We ran GGA-PBEsol on a nanosheet of ordered W0.5Mo0.5S2 and found that its electron affinity is 4.0 eV.

We ran PBE+D3(BJ) on WVS4 (P-3m1, #164) (biaxially strained by +2% in the (0001) plane, cell otherwise fixed) and found that its mean distance to the nearest neighbour is 2.389 Å, its shortest distance from S to its first shell of neighbours is 2.358 Å and its longest distance from S to its first shell of neighbours is 2.419 Å.

In the lab, TiCo2Al (Fm-3m) shows an ordered moment of 0.35 μB (for Co). When TiCo2Al (P4/mmm, #123) is calculated with r²SCAN, the elastic constant C12 is 87.58 GPa, the elastic constant C13 is 114.8 GPa, the elastic constant C33 is 284.1 GPa, the elastic constant C44 is 125.4 GPa, the largest spin moment on one atom is 0.907 μB and the Poisson's ratio (Hill average) is 0.238.

Experiment gives TiPtSn (F-43m) a volume of 19.48 Å³/atom (diffraction). When half-Heusler TiPtSn is calculated with CHGNet 0.3.0 (machine-learned potential), the volume is 20 Å³ per atom.

We ran HSE06@PBE on ordered Cd0.5Hg0.5S (P3m1, #156) (biaxially strained by -3.6% in the (10-10) plane, cell otherwise fixed) and found that its calculated smallest direct gap is 1.263 eV.

When WReS4 (P-6m2, #187) is calculated with GGA-PBE, the magnetic moment is 0.1 μB per atom.

We ran MACE-MPA-0 (machine-learned potential) on GaBNP (P3m1) and found that its lowest optical phonon at the zone centre (negative if imaginary) is 124.5 cm⁻¹.

We ran GGA-PBEsol on HgMg3S2Se2 (P3m1, #156) (biaxially strained by -3% in the (11-20) plane, cell otherwise fixed) and found that its energy relative to the unstrained cell is 17.55 meV/atom and its mean in-plane stress, positive in tension is -3.892 GPa.

Measurements on Ba0.5Sr0.5TiO3 (alloy, Pm-3m) find an optical gap of 3.05 eV (film, spin-coated at 5500 rpm on Si, annealed at 850 C, Tauc plot from reflectance). When BaSrTi2O6 (P4/mmm) (+2.4% uniaxial strain along [100]) is calculated with HSE, the calculated band gap is 3.1 eV.

When GaAlP2 (P-4m2) (-1.6% biaxial strain in the (100) plane) is calculated with PET-OMat-S (machine-learned potential), the energy relative to the unstrained cell is 5.745 meV/atom and the mean in-plane stress, positive in tension is -2.780 GPa.

We ran rev-vdW-DF2 on ordered MoS0.5Se1.5 (Pmn21, #31) (-1.6% biaxial strain parallel to (001)) (remark: doubtful) and found that its electron effective mass is 0.51 electron masses.

We ran MACE-MPA-0 (machine-learned potential) on GeHfO4 (P321, #150) and found that its formation energy is -2.6 eV per atom.